Computed values

We ran GGA-PBE on orthorhombic ordered Cs$_{0.75}$Rb$_{0.25}$Cl (Cmmm, No. 65) (ε$_{biax}$ = +2% in the (001) plane) and found that its lattice constant a is 8.486 Å, its lattice constant b is 16.96 Å, its lattice constant c is 4.134 Å, its density is 3.494 g/cm³, its mean distance to the nearest neighbour is 3.605 Å and its shortest distance from Rb to its first shell of neighbours is 3.587 Å.
When tetragonal ordered Ba$_{0.5}$Ca$_{0.5}$HfO$_{3}$ (P4/mmm, No. 123) is calculated with r²SCAN, the lattice constant a is 4.116 Å, the lattice constant c is 8.229 Å, the density is 7.509 g/cm³ and the mean distance to the nearest neighbour is 2.213 Å.
We ran GGA-PBEsol on AlGa2Sb3 (P3m1) and found that its bulk modulus is 52 GPa.
We ran GGA-PBEsol on cubic TiO$_{2}$ (Fd$\bar{3}$m, No. 227) and found that its density is 1.826 g/cm³, its mean distance to the nearest neighbour is 1.806 Å, its lattice constant a is 8.344 Å and its mean distance from the Ti site to its 4 nearest neighbours is 1.806 Å. In the lab, TiO2 (rutile, P42/mnm) shows a density of 4.23 g/cm³ (from specific gravity).
When tetragonal MoPdGe (P4/nmm, No. 129) is calculated with r²SCAN, the lattice constant a is 3.777 Å, the lattice constant c is 6.680 Å, the density is 9.585 g/cm³ and the mean distance to the nearest neighbour is 2.586 Å.
When rhombohedral BaTiO3 (R3m) (+1% uniaxial strain along [0001]) is calculated with HSE, the calculated band gap is 4.08 eV. Measurements on BaTiO3 (P4mm) find a band gap of 3.1 eV (undoped, approximate).
When trigonal ordered InTe$_{0.5}$Se$_{0.25}$S$_{0.25}$ (P3m1, No. 156) is calculated with MACE-MPA-0+D3(BJ) (machine-learned potential), the bulk modulus is 24 GPa.
When rhombohedral ordered PbSe$_{0.5}$Te$_{0.5}$ (R$\bar{3}$m, No. 166) is calculated with GGA-PBE (remark: without LO-TO splitting), the top optical phonon is 118 cm-1.
We ran PET-OMat-S (machine-learned potential) on trigonal HfTi$_{2}$Mo$_{3}$N$_{6}$ (P3m1, No. 156) and found that its energy of formation is -0.96 eV/atom.
We ran GGA-PBEsol on monoclinic WGePbO$_{6}$ (P2, No. 3) and found that its volume is 20.7 Å³/atom.
When CuAu-ordered GaAs$_{0.5}$Sb$_{0.5}$ is calculated with r²SCAN, the lattice constant a is 4.175 Å, the lattice constant c is 5.902 Å, the density is 5.425 g/cm³, the mean distance to the nearest neighbour is 2.529 Å, the shortest distance from Ga to its first shell of neighbours is 2.499 Å and the longest distance from Ga to its first shell of neighbours is 2.616 Å.
We ran GGA-PBE on monoclinic Cu$_{3}$Al$_{5}$ (Pm, No. 6) and found that its lattice constant a is 4.580 Å, its lattice constant b is 2.791 Å, its lattice constant c is 9.211 Å, its density is 4.665 g/cm³, its mean distance to the nearest neighbour is 2.633 Å and its β of the conventional cell is 100.3 °.
We ran optB88-vdW on LuScSi2O7 (C2) (+2.4% biaxial strain in the (100) plane) and found that its mean electron mass is 2.40 m_e.
We ran SevenNet-l3i5 (machine-learned potential) on rhombohedral MgScGaO$_{4}$ (R3m, No. 160) (ε$_{biax}$ = -1.5% in the (0001) plane) and found that its volume is 11.4 Å³/atom.
We ran rSCAN on trigonal MnZnO$_{2}$ (P3m1, No. 156) (ε$_{biax}$ = +3% in the (0001) plane) and found that its density of states within about 0.2 eV of the Fermi level is 0.060 states/eV per atom, its spin polarisation near the Fermi level is 78.57 % and its largest spin moment on one atom is 4.460 μB.
We ran HSE06@PBE on monoclinic Ga$_{2}$S$_{3}$ and found that its calculated smallest direct gap is 3.065 eV. In the lab, it shows a band gap of 3.2 eV.
We ran GGA-PBEsol on orthorhombic MnS$_{2}$ (Pnnm, No. 58) (uniaxial strain ε = -1.5% along [100]) and found that its net moment is 0.00 μB/atom.
We ran PBEsol+D3 on tetragonal CuGaBTe$_{4}$ (I$\bar{4}$, No. 82) (remark: doubtful: it includes the strain energy of another functional's geometry) and found that its energy of formation is 0.03 eV/atom.
When hexagonal MoP (P6$_{3}$/mmc, No. 194) (ε$_{biax}$ = +1% in the (0001) plane) is calculated with GGA-PBEsol, the volume is 14.3 Å³/atom. Experimentally, unstrained MoP (P-6m2) has a volume of 14.35 Å³/atom (diffraction).
We ran GGA-PBE on hcp Rh (P63/mmc) (remark: without LO-TO splitting) and found that its top optical phonon is 238 cm-1.
When tetragonal Sn$_{2}$CS$_{2}$ (I4/mmm, No. 139) is calculated with r²SCAN, the density of states within about 0.2 eV of the Fermi level is 0.260 states/eV per atom.
When tetragonal ordered Hf$_{0.5}$Ti$_{0.5}$O$_{2}$ (P$\bar{4}$2$_{1}$m, No. 113) is calculated with GGA-PBE, the calculated smallest direct gap is 2.409 eV.
When rhombohedral Ca$_{2}$Au$_{3}$Sb$_{3}$O$_{8}$ (R32, No. 155) is calculated with GGA-PBE, the energy of formation is -1.03 eV/atom.
When trigonal ordered Si$_{0.5}$Ge$_{0.5}$ (P3m1, No. 156) is calculated with GFN1-xTB (tight binding), the volume is 23.1 Å³/atom.